Eu₂SiSe₄ (P2₁, no. 4) by r2SCAN -> E_form -1.6 eV per atom
LuCuW₂O₈ (P1̄, no. 2) by HSE06 -> calculated minimum direct energy gap 2.51 eV
Cs2Ce(PO4)2 (P-3m1), compare: mixture by PBE against the same mixture -> formation energy from competing phases (GGA-PBE) -36 meV/atom
tetragonal CsAuBr₃ perovskite (I4/mmm, no. 139) by HSEsol -> net magnetic moment μ 0.0 μB per atom
Mg₂V₂O₅ (C2/m, no. 12) by r²SCAN+rVV10 -> mass density 4.33 g/cc, decomposition energy ΔEd (compound minus competing phases) 92 meV/atom, energy of cohesion 5.85 eV per atom
Lu₂Ti₂O₅Se₂ (P3m1, no. 156) by HSE06 -> calculated energy band gap 0.0 eV
Sc₅Ga₃ (Cmmm, no. 65) by r2SCAN -> E_form -0.5 eV per atom; vs measured: Sc5Ga3 (P63/mcm): formation enthalpy -475.2 kJ/mol (powder, 298 K, direct synthesis calorimetry)
KCdP (P4/nmm) by r²SCAN+rVV10 -> E_form -0.5 eV per atom
Be3As2 (I-42d) by BEEF-vdW -> net magnetic moment μ 0.0 μB per atom
BaFe(SO₄)₂ (P1̄, no. 2), double counting: following, kelvin: 600 by PBEsol+DMFT at 600 K, paramagnetic -> DMFT-calculated electronic gap of the paramagnet 4.3 eV, maximum persistent local magnetic moment along one axis in the paramagnetic state (DMFT) 3.9 μ_B, maximum DMFT instantaneous local moment √⟨m_z²⟩ 3.89 μ_B
Pt5Al2Si (Pbam) by PBE -> modulus of rigidity 34 GPa, E 95 GPa
RbCuCoF₆ (Cc, no. 9) by r2SCAN -> net magnetic moment μ 0.0 μB per atom
LiSrN (P4₂/mmc, no. 131) by r²SCANh -> E_form -0.6 eV per atom
Li3CuMo2O8 (R-3m) by PBEsol -> net magnetic moment μ 0.0 μB per atom
InPS₄ (I4̄, no. 82), start: r²SCAN by G0W0 from r²SCAN -> minimum over k of Ec(k) − Ev(k) in r2SCAN-based G0W0 4.09 eV, G₀W₀/r²SCAN gap difference Eg(direct) − Eg(fundamental) 0.19 eV; vs measured: band gap 3.44 eV
PbNi3O6 (C2/m) by r²SCAN+rVV10 -> average volume per atom 12 Å³ per atom
Na₄PdPtO₄ (Pmmm, no. 47) by HSE06 -> calculated energy band gap 2.8 eV
Tl₂Co₃O₃(SO₄)₂ (P321, no. 150) by r2SCAN -> mass density 4.77 g/cc, decomposition energy ΔEd (compound minus competing phases) 85 meV/atom, energy of cohesion 4.37 eV per atom
chalcopyrite MgSnAs2 (I-42d) by PBE -> calculated minimum direct energy gap 0.40 eV
ScNiRhGa₄ (P4/mmm, no. 123) by r2SCAN -> mass density 7.61 g/cc, energy of cohesion 4.28 eV per atom, density of states at the Fermi level 0.246 per eV per atom
Tl₂SiSe₃ (P1̄, no. 2) by HSEsol -> calculated energy band gap 2.0 eV; vs measured: Tl2SiSe3 (phase not stated): band gap 2.1 eV
MgTi₂S₄ (R3m, no. 160) by r²SCAN+rVV10 (remark: the magnetic order is undecided) -> net magnetic moment μ 0.0 μB per atom
NaAuF₄ (I4/mcm, no. 140) by DD-r²SCANH with spin-orbit coupling -> bandgap difference (lowest direct − fundamental, DD-r2SCANH) 0.00 eV
Li4Mg3B2 (P-6m2), no spin by r2SCAN -> bulk modulus K 33 GPa